At the GGA-PBEsol level, Cs2AgBiCl6 [Fm-3m] (at 4 GPa) shows a lattice constant a of 10.33 Å, a density of 4.794 g/cm³, a mean distance to the nearest neighbour of 2.765 Å and a mean distance from the Ag site to its 6 nearest neighbours of 2.530 Å. In experiments on Cs2AgBiCl6 (cubic double perovskite, Fm-3m) at ambient pressure, a = 10.793 Å (single crystal, 298 K, single-crystal X-ray diffraction).